Computed values

crystal	symmetry	system	method	remark	result	measured
Ga5Al3Sb4As4	Amm2	-	PET-OMAD-S (machine-learned potential)	-	shear modulus (Hill average) 32.39 GPa; Young's modulus (Hill average) 81.32 GPa; highest zone-centre vibration of the computed cell 338.6 cm⁻¹; energy of mixing from Ga5Al3Sb8 and Ga5Al3As8 in the Amm2 structure 24.13 meV/atom; Poisson's ratio (Hill average) 0.255; Vickers hardness (empirical estimate) 4.891 GPa	-
PtCuSb2	P-3m1, trigonal	lattice fixed to that of NiCuSb2	DFT (LDA)	-	density of states within about 0.2 eV of the Fermi level 0.334 states/eV per atom	-
ordered Mg0.5Cd0.5O	R-3m, rhombohedral	-	DFT-HSE06	-	volume 11.2 Å³/atom	-
CsLiGa2S4	I-4, tetragonal	-	GAM	-	energy of formation -0.80 eV/atom	-
LaTaO4	I41/a	-	DFT-HSE06	-	volume 14.1 Å³/atom	LaTaO4 (Cmc21): volume = 13.70 Å³/atom (diffraction)
Cd2ScIn3O8	R-3m, rhombohedral	-	DFT-PBEsol	-	static permittivity 12.5	-
AgInSiS4	I-4, tetragonal	-	DFT-PBEsol	-	bulk modulus 36 GPa	-
Ir2Al3	I4/mmm, tetragonal	-	DFT-r2SCAN	-	resistivity times mean free path, ρλ (along c) 47.94 10⁻¹⁶ Ω m²	-
CaRh2GaSi	I4mm, tetragonal	-	HISS+SOC	-	calculated band gap 0.00 eV	-
Ti2AsS2	C2/m, monoclinic	-	rVV10	-	density of states within about 0.4 eV of the Fermi level 0.875 states/eV per atom; highest zone-centre vibration of the computed cell 340.0 cm⁻¹	-
RbAg3Te2	P-3m1, trigonal	-	WC	doubtful: it relaxed to a cell whose proportions differ from the given one's by over 8%	volume 33.1 Å³/atom	RbAg3Te2 (C2/m): volume = 28.47 Å³/atom (diffraction)
Ti2CuAg3	P-6m2	-	DFT-r2SCAN	without LO-TO splitting	top optical phonon 221 cm-1	-
Rh2AuZn3	Cmmm, orthorhombic	-	SevenNet-l3i5 (machine-learned potential)	-	shear modulus (Hill average) 33.40 GPa; Young's modulus (Hill average) 93.38 GPa; Poisson's ratio (Hill average) 0.398; longitudinal speed of sound in a polycrystal 4.173 km/s; transverse speed of sound in a polycrystal 1.717 km/s; elastic Debye temperature 236.6 K	-
Na2In2TeSe3	C2, monoclinic	-	DFT (LDA)	doubtful: it includes the strain energy of another functional's geometry	energy of formation -0.69 eV/atom	-
BaZnIn3	I-4m2, tetragonal	-	PET-MAD-S 1.6 (machine-learned potential)	-	volume 27.8 Å³/atom	-
MoNb5N6	P-6m2, hexagonal	-	DFT-r2SCAN	-	phonon-limited resistivity at 300 K 47.3 μΩ cm	-
XeF2	I4/mmm	-	HSE06+D3	-	calculated band gap 4.79 eV	-
orthorhombic YInO3	-	-	DFT (LDA)	-	hole mass (harmonic mean over directions) 1.161 m_e	-
YSi2	P6/mmm	+1.6% uniaxial strain along [0001]	SOGGA	-	volume 18.5 Å³/atom	unstrained YSi2 (P6/mmm): volume = 17.53 Å³/atom (diffraction)
ZrTa2TiB4	Pmm2	-	TPSS	-	volume 11.6 Å³/atom	-
Ca4Zr3PbO12	Im-3m, cubic	-	DFT-r2SCAN	-	volume 14.1 Å³/atom	-
Na2LiTlI4	Cmmm	-1% biaxial strain in the (010) plane	DFT-PBEsol	-	static permittivity 12.3	-
MgZrAuZn	F-43m, cubic	-	MS2	-	volume 17.8 Å³/atom	-
CaMg3Se4	Cm, monoclinic	-	TM	-	calculated band gap 2.70 eV	-